{"formula": "Sr2TlInI6", "sg": "R3", "case": "neutral iodine self-interstitial, 30-atom simulation cell, with respect to the elemental phases", "xc": "GGA-PBEsol", "defect formation energy [eV]": -0.13}
{"formula": "Ba5Bi2P", "sg": "P-1", "case": "neutral Bi-on-P antisite, 32-atom cell", "xc": "rev-vdW-DF2", "D(E) averaged from about 0.4 eV below to about 0.4 eV above E_F [states/eV per atom]": 0.574}
{"formula": "SiP", "case": "sheet", "xc": "GGA-PBEsol", "theoretical width of the largest electronic gap close to E_F [eV]": 1.720, "theoretical highest occupied to lowest unoccupied eigenvalue gap [eV]": 1.720}
{"formula": "PbSO3(010) slab", "sg": "P21/m", "case": "10.6 Å slab", "xc": "GGA-PBEsol", "γ_surf [J m⁻²]": 0.36}
{"formula": "BeAg2SiSe4", "sg": "I-4", "xc": "r²SCAN", "median of the optical transition energies [eV]": 5.479}
{"formula": "Nb2FePtSn2", "sg": "I-42d", "xc": "LDA", "cell volume per atom [A^3/atom]": 18.3}
{"formula": "ZrAg5(110) slab", "sg": "C2/m", "case": "11.0 Å slab", "xc": "GGA-PBEsol", "D(E) averaged from about 0.2 eV below to about 0.2 eV above E_F [states/eV per atom]": 0.508}
{"formula": "Fe2AlB2(101) slab", "sg": "P4/mbm", "case": "8.8 Å slab", "xc": "GGA-PBEsol", "net magnetic moment μ [μB/atom]": 0.25}
{"formula": "La8PdSn2", "sg": "C2/m", "xc": "r²SCAN", "remark": "doubtful: it relaxed to a cell whose proportions differ from the given one's by over 8%", "compression modulus [GPa]": 38}
{"formula": "HfFe4Ge6", "sg": "I-42m", "case": "(001) surface, 4.3 Å film", "xc": "r²SCAN", "γ_surf [J m⁻²]": 1.12}
{"formula": "Y8Si5As", "sg": "I-4", "case": "neutral As-on-Si antisite (site 1 of 2), 28-atom cell", "xc": "r²SCAN", "D(E) averaged from about 0.4 eV below to about 0.4 eV above E_F [states/eV per atom]": 0.625}
{"formula": "LiO", "sg": "P42/mnm", "xc": "HSE06+BSE", "ground-state direct-exciton binding energy [eV]": 4.054}
{"formula": "KCrS2", "sg": "P-3m1", "case": "(11-20) surface, 7.2 Å film", "xc": "HSEsol", "max. atomic spin moment m_s [Bohr magnetons]": 3.140}
{"formula": "Hf2ZrN", "sg": "C2/m", "xc": "r²SCAN", "crystal density [g/cm^3]": 10.91, "mean NN distance [Å]": 2.232, "average distance from Zr to its 2 nearest neighbors [Å]": 2.310}
{"formula": "tavorite-type HFeSO5", "sg": "C2/c", "case": "neutral sulfur vacancy, calculated in a cell of 32 atoms", "xc": "r2SCAN+rVV10", "remark": "not the ground state", "theoretical highest occupied to lowest unoccupied eigenvalue gap [eV]": 0.031}
{"formula": "Pd4Cu3Ga", "sg": "I4/mmm", "xc": "mTASK", "D(E) averaged from about 0.4 eV below to about 0.4 eV above E_F [states/eV per atom]": 0.245}
{"formula": "Fe6In2Sn3Pb", "sg": "Imm2", "xc": "r²SCAN", "remark": "not the ground state", "average distance from Pb to its 6 nearest neighbors [Å]": 2.765}
{"formula": "CaAg2In", "case": "film, in (10-10) orientation,, around 8 Å in thickness, indices relative to the ordered structure's axes", "xc": "r²SCAN", "D(E) averaged from about 0.2 eV below to about 0.2 eV above E_F [states/eV per atom]": 0.562}
{"formula": "YPd2Si", "sg": "P63/mmc", "case": "(11-20) surface, 10.6 Å film", "xc": "r²SCAN", "mean NN distance [Å]": 2.584, "vertical distance between the film's topmost and bottommost nuclei [Å]": 8.454, "minimum nearest-neighbour distance [Å]": 2.468}
{"formula": "Cs2PdSe2", "sg": "Pbam", "xc": "r²SCAN", "reciprocal of the direction-averaged inverse hole effective mass [m_0]": 0.989, "shear modulus (VRH average) [GPa]": 11.19, "polycrystalline Young's modulus (Hill) [GPa]": 29.59, "VRH Poisson's ratio": 0.323, "longitudinal acoustic velocity (polycrystalline average) [km s⁻¹]": 2.823, "shear sound speed (polycrystalline) [km s⁻¹]": 1.445}
{"formula": "ZrNb2N", "sg": "P4/nmm", "case": "(100) surface, 9.8 Å film", "xc": "r2SCAN+SOC", "γ_surf [J m⁻²]": 2.41}
{"formula": "La2CuO4", "sg": "Cmce", "measured": "volume = 13.63 Å³/atom (diffraction)", "xc": "GGA-PBEsol", "cell volume per atom [A^3/atom]": 13.4}
{"formula": "B2 RhGa", "sg": "Pm-3m", "case": "neutral Rh-on-Ga antisite, 32-atom cell", "xc": "GGA-PBEsol", "D(E) averaged from about 0.4 eV below to about 0.4 eV above E_F [states/eV per atom]": 0.436}
{"formula": "Au(100) slab", "sg": "C2/m", "case": "8.9 Å slab", "measured": "Au (fcc, Fm-3m): work function = 5.22 eV (single crystal, (100) face)", "xc": "LDA", "vacuum work function [eV]": 5.48}
{"formula": "SmOF(0001) slab", "sg": "R-3m", "case": "12.8 Å slab", "xc": "r²SCAN", "vacuum work function [eV]": 4.99}
{"formula": "GaSnBi", "case": "(110) film, about 12 Å thick", "xc": "HSE", "theoretical bandgap [eV]": 0.00}
{"formula": "Fe5Co6Al", "sg": "Immm", "xc": "PET-OMat-S (machine-learned potential)", "compression modulus [GPa]": 182}
{"formula": "SrAg2GaGe", "sg": "I4mm", "xc": "vdW-DF3-opt1", "D(E) averaged from about 0.4 eV below to about 0.4 eV above E_F [states/eV per atom]": 0.413}
{"formula": "CoPtNi4", "sg": "Cmmm", "xc": "r²SCAN", "net magnetic moment μ [μB/atom]": 0.91}
{"formula": "Sr2P2O7", "sg": "C2/m", "xc": "HSE", "minimum nearest-neighbour distance [Å]": 1.515}
{"formula": "TiSnTaS6", "sg": "Cm", "xc": "rev-vdW-DF2", "remark": "doubtful: it includes the strain energy of another functional's geometry", "formation energy per atom [eV/atom]": -1.01}
{"formula": "KTaO3", "sg": "Pm-3m", "case": "neutral O interstitial, 40-atom cell, from the pure elements", "xc": "LDA", "remark": "doubtful: it includes the strain energy of another functional's geometry", "defect formation energy [eV]": 1.26}